Computed values

Formula & Space group & System & Method & Remark & Result & measured \\
\hline
VMo & #221 & - & PBEsol & - & resistivity ρ at 300 K 5.1 uOhm cm & - \\
MnGa & #198 & - & r2SCAN & - & atomic volume 14.5 Å3/atom & - \\
InAsO$_3$ & #160 & - & PBEsol & - & Θ$_D$ (elastic) 285.2 K & - \\
Zr4RuCu & Cmmm & +0.5% biaxial strain in the (100) plane & r2SCAN & - & atomic volume 19.3 Å3/atom & - \\
TiRu$_3$RhAl$_3$ & #38 & - & PBEsol & - & atomic volume 13.4 Å3/atom & - \\
corundum-type Ga$_2$O$_3$ & - & - & r2SCAN & - & atomic volume 9.7 Å3/atom & Ga2O3 (C2/m): volume = 10.44 Å³/atom (273 K, diffraction) \\
K$_3$RbAg$_2$Bi$_2$ & #6 & - & PBEsol & without LO-TO splitting & highest optical phonon frequency at Γ 170 cm-1 & - \\
W$_3$SiGe$_5$ & #5 & - & SevenNet-0 (machine-learned potential) & - & Γ-point frequency of the computational cell's topmost phonon branch 280.7 cm-1; enthalpy of mixing ΔH$_{mix}$ from the P6222 end members WSi$_2$ and WGe$_2$ -1.712 meV/atom & - \\
CuAgGa$_2$S$_2$Se$_2$ & #1 & - & PBEsol & - & theoretical bandgap energy 0.43 eV & - \\
Zr2MoS6 & C2/m & - & r²SCAN+rVV10 & - & formation energy per atom -1.45 eV atom⁻¹ & - \\
Ca$_2$Zn$_3$S$_4$Se & #119 & - & AM05 & - & formation energy per atom -1.09 eV atom⁻¹ & - \\
Ca2BiI & R-3m & - & PBEsol & - & atomic volume 34.4 Å3/atom & - \\